DFT results

WCo$_2$B$_4$ (Immm)
functional: DFT-HSE06
electronic DOS in a window of about ±0.2 eV centered on the Fermi energy: 0.162 states/eV per atom

Be$_2$Hg$_2$STe$_3$ (Pmm2), under biaxial strain of -3% in the (001) plane, other dimensions fixed
functional: vdW-DF2
ΔE vs. the undeformed cell: 15.62 meV atom⁻¹
mean biaxial stress (tension positive): -3.048 GPa

NaBiO$_2$ (C2/c)
functional: PET-OMAD-S (machine-learned potential)
average volume per atom: 15 Å3/atom
observed: volume = 15.60 Å³/atom (diffraction)

Zn$_4$S$_2$SeTe (Pm)
functional: DFT-r2SCAN
hole effective mass m$_h$* harmonically averaged over directions: 0.355 m_e